Calculated properties

PBE run on TiZn2 (Fd-3m, #227), started as Fd-3m (remark: doubtful: it includes the strain energy of another functional's geometry) finished: enthalpy of formation = -0.18 eV per atom
GW (G0W0 from PBE) run on MgCd2ZnO4 (Pm, #6) finished: calculated direct gap E_g,dir = 1.316 eV
AM05 run on TiVGe2Si2 (F222) finished: mean density of states in a window of roughly ±0.2 eV centred on E_F = 0.346 states/eV per atom
HSEsol run on PbBr2, sheet finished: CBM depth below vacuum = 4.24 eV
AM05 run on Heusler YAu2In finished: enthalpy of formation = -0.74 eV per atom
BLYP run on FeCoZnSi (F-43m, #216), at 9 GPa finished: V/N = 12.0 A^3/atom
PBE run on In2ScAlN4 (Pm) finished: V/N = 14.2 A^3/atom
PET-OMat-S (machine-learned potential) run on Ba2YTaF12 (C222, #21), +2% uniaxial strain along [010], other dimensions held finished: energy relative to the unstrained structure = 1.822 meV per atom, uniaxial stress σ (positive in tension) = 1.794 GPa
PBE run on V3Sb2Se3 (P-62m, #189), on the lattice of V3As2Se3 finished: mean density of states in a window of roughly ±0.2 eV centred on E_F = 0.713 states/eV per atom, spin polarization near E_F = 35.07 %, largest local magnetic moment (spin contribution) = 1.060 Bohr magnetons
PET-OMat-S+D3(BJ) (machine-learned potential) run on Bi2Te3, sheet, -1% biaxial strain in its plane finished: lowest optical phonon frequency at Γ (imaginary shown as negative) = 34.88 cm^-1
MACE-MPA-0 (machine-learned potential) run on YOs3Pb2 (P6/mmm), at 3 GPa finished: V/N = 20.1 A^3/atom
MACE-MPA-0 (machine-learned potential) run on Nb2CSb MAX phase finished: enthalpy of formation = -0.46 eV per atom
PBEsol run on Y2Ga2AlN5 (R-3m, #166) finished: m_h* (harmonic average over directions) = 0.460 m0
AM05 run on iridium triantimonide (IrSb3) (Im-3, #204), -2.4% uniaxial strain along [111] finished: V/N = 24.6 A^3/atom [experiment: unstrained IrSb3 (Im-3): volume = 24.76 Å³/atom (diffraction)]
GW (G0W0 from PBE) run on CdI2-type magnesium dibromide, +0.5% biaxial strain in the (0001) plane finished: calculated electronic band gap = 6.33 eV [experiment: unstrained MgBr2 (P-3m1): band gap = 8.2 eV]
PBEsol run on tungsten(VI) sulfide (WS3) (Pm-3m, #221) finished: mean density of states in a window of roughly ±0.2 eV centred on E_F = 0.623 states/eV per atom, Hill-averaged shear modulus G_H = 44.14 GPa, Hill-averaged Young's modulus = 116.0 GPa, elastic stiffness constant C11 = 238.0 GPa, elastic stiffness constant C12 = 37.24 GPa, elastic stiffness constant C44 = 23.59 GPa
WC run on LaYGa2O6 (P3m1, #156) finished: calculated direct gap E_g,dir = 1.417 eV
PBE+D3(BJ) run on TiSnTe4 (P2/m, #10), +2% uniaxial strain along [010], other dimensions held finished: mean nearest-neighbour (NN) spacing = 2.799 angstrom, d_min(Ti–first shell) = 2.746 angstrom, longest Ti bond length in the first coordination shell = 2.784 angstrom
PET-OMAD-S (machine-learned potential) run on AlGaAsP (Pmm2, #25) finished: V/N = 21.5 A^3/atom
MS2 run on WAsBr (P3m1) finished: mean density of states in a window of roughly ±0.4 eV centred on E_F = 0.421 states/eV per atom
HSE06 run on cubic lead(II) titanate (Pm-3m, #221), started as Pmmm (remark: doubtful: it includes the strain energy of another functional's geometry) finished: ΔE relative to P4mm = 33.79 meV per atom
MS2 run on SbNbBi2F2 (P-6m2, #187) (remark: doubtful: it includes the strain energy of another functional's geometry) finished: enthalpy of formation = -0.65 eV per atom
PBE run on FeB-type titanium monosilicide, -1.5% biaxial strain in the (001) plane finished: longest Si bond length in the first coordination shell = 2.756 angstrom, lattice strain perpendicular to the (001) planes = 0.770 %
PBE run on ordered Hf1.5Zr0.5N (Amm2, #38), +1.5% biaxial strain in the (100) plane finished: longest N bond length in the first coordination shell = 2.311 angstrom, lattice strain perpendicular to the (100) planes = -0.737 %